First-principles data

At the DFT (PBEsol) level, MgCu2-type YPt2 (using the YIr2 cell parameters) shows an average nearest-neighbor distance ⟨dNN⟩ of 2.802 angstrom and a mean Pt-site bond distance (CN = 6) of 2.649 angstrom.
According to DFT (PBE), rock salt TaC (Fm-3m) has a mean atomic volume of 11 Å^3/atom. Experimentally, it has a volume of 11.04 Å³/atom (diffraction).
According to PBE+D3(BJ), tetragonal BaO2 (under an applied pressure of 10 GPa) has an electron effective mass m* of 0.52 m_0.
At the DFT (PBEsol) level, fcc Ag shows a resistivity ρ at 300 K of 2 μΩ cm. Experimentally, it has a resistivity of 1.59 μΩ cm (bulk).